Simulation summary

We ran DFT (PBEsol) on TiSiC2 (P-4m2) (remark: without LO-TO splitting) and found that its highest optical phonon frequency at Γ is 762 1/cm.

We ran GW (G0W0 from PBE) on B2NP (P3m1, No. 156) (uniaxial [1-100] strain of +2.4%, laterally clamped) and found that its calculated Eg^dir is 1.632 eV.

We ran DFT (PBEsol) on body-centered cubic vanadium metal (P = 12 GPa) and found that its lattice constant a is 2.905 Å, its ρ is 6.900 g/cm3, its mean NN distance is 2.516 Å, its shortest V–X distance (X in the first shell) is 2.516 Å, its longest V–neighbour distance in the first coordination sphere is 2.516 Å and its (V − V0)/V0 is -5.386 %. Experiment gives V (bcc, Im-3m) at ambient pressure a = 3.024 Å (298 K, average of selected determinations) and a density of 6.11 g/cm³.

We ran PW91 on hcp zirconium (-1.2% strain applied along the [11-20] axis) and found that its atomic volume is 23 A^3/atom. When unstrained Zr (P63/mmc) is measured, the volume is 23.28 Å³/atom (diffraction).